MS0 predicts that tetragonal SrCuSi (strontium copper silicide) in #109 has a ΔH_f of -0.21 eV atom⁻¹.
r2SCAN meta-GGA gives monoclinic BaScTe₃ (barium scandium telluride) in #12 (remark: doubtful: it relaxed to a cell whose proportions differ from the given one's by over 8%) a ΔH_f of -1.48 eV atom⁻¹.
r²SCAN-L gives trigonal RhPt₂ intermetallic in #164 a ΔH_f of 0.00 eV atom⁻¹.
r2SCAN meta-GGA gives rhombohedral Ge₂AlTaO₆ in #166 a ΔH_f of -2.23 eV atom⁻¹.
Experiment gives SiS2 (Ibam) a formation enthalpy of -250 kJ/mol (298 K, thermochemical tables). PET-MAD-S 1.6 (machine-learned potential) gives tetragonal silicon disulfide in #122 a ΔH_f of -0.77 eV atom⁻¹.
PBEsol+D3(BJ) predicts that MgZn6O7 in R3m (remark: doubtful: it includes the strain energy of another functional's geometry) has a ΔH_f of -1.66 eV atom⁻¹.
r2SCAN meta-GGA gives tetragonal Hg₂GeSiAs₄ in #121 a ΔH_f of 0.05 eV atom⁻¹.
OFR2 predicts that cubic ordered Ba₀.₂₅Ca₀.₇₅Se in #221 has a ΔH_f of -2.08 eV atom⁻¹.
PBEsol+D3 predicts that rhombohedral La₆BiAsO₁₂ in #148 (remark: doubtful: it includes the strain energy of another functional's geometry) has a ΔH_f of -2.94 eV atom⁻¹.
SevenNet-0 (machine-learned potential) predicts that triclinic LiCuGa₂SeS₃ in #1 has a ΔH_f of -0.78 eV atom⁻¹.
r2SCAN meta-GGA gives trigonal NaGaSbH in #156 a ΔH_f of -0.32 eV atom⁻¹.
r2SCAN meta-GGA gives hexagonal MgHf₄InC₂ (magnesium hafnium indium carbide) in #187 a ΔH_f of -0.70 eV atom⁻¹.
r2SCAN meta-GGA predicts that tetragonal Cs₂IrClBr₅ in #107 has a ΔH_f of -1.32 eV atom⁻¹.
DFT-LDA gives tetragonal MgYNS in #123 a ΔH_f of -1.61 eV atom⁻¹.
PET-OMAD-S (machine-learned potential) predicts that zincblende beryllium telluride has a ΔH_f of -0.35 eV atom⁻¹.
r²SCAN-L gives orthorhombic TiMoSi₄C₆ in #25 a ΔH_f of -0.10 eV atom⁻¹.
HSE06 hybrid DFT predicts that Zr2W2C3 in Imm2 (remark: doubtful: it includes the strain energy of another functional's geometry) has a ΔH_f of -0.38 eV atom⁻¹.
DFT (PBEsol) gives PbLaAuSeTe2 in Cmcm a ΔH_f of -0.83 eV atom⁻¹.
HSE06+D3(BJ) predicts that trigonal HfZrSe₂Te₂ in #164 has a ΔH_f of -1.26 eV atom⁻¹.
DFT (PBEsol) gives rhombohedral Pb₃SiO₈ in #148 a ΔH_f of -1.22 eV atom⁻¹.
r2SCAN meta-GGA gives hexagonal TiPdSi (titanium palladium silicide) in #186 a ΔH_f of -0.76 eV atom⁻¹.
r²SCAN+SOC predicts that trigonal Sc₂Cu₃Zn intermetallic in #164 has a ΔH_f of -0.25 eV atom⁻¹.
r2SCAN meta-GGA gives trigonal NbV₂SiC₄ in #156 a ΔH_f of -0.04 eV atom⁻¹.
r²SCAN+D3(BJ) gives BaSr2Te3 in P-3m1 a ΔH_f of -2.08 eV atom⁻¹.
rev-vdW-DF2 gives rhombohedral Sb₄S₃SeTe₂ in #160 (remark: doubtful: it includes the strain energy of another functional's geometry) a ΔH_f of -0.24 eV atom⁻¹.
RPA@r²SCAN predicts that cubic NiCu₃ intermetallic in #221 has a ΔH_f of 0.02 eV atom⁻¹.
AM05 predicts that tetragonal Ca₂PtNiGe₂ (calcium platinum nickel germanide) in #115 has a ΔH_f of -0.64 eV atom⁻¹.
DFT (PBEsol) gives Mg2Cd3Te5 in I-4m2 a ΔH_f of -0.56 eV atom⁻¹.
PBEsol+D3(BJ) predicts that tetragonal LiCuGa₂S₄ (lithium copper gallium sulfide) in #82 (remark: doubtful: it includes the strain energy of another functional's geometry) has a ΔH_f of -0.89 eV atom⁻¹.
BLYP predicts that monoclinic NiAg₂Cu₃ intermetallic in #10 has a ΔH_f of 0.14 eV atom⁻¹.
PBEsol+D3(BJ) predicts that GaAl2P2As in I-4m2 has a ΔH_f of -0.40 eV atom⁻¹.
SevenNet-l3i5 (machine-learned potential) gives triclinic Zn₂SnSiAs₃P in #1 a ΔH_f of -0.22 eV atom⁻¹.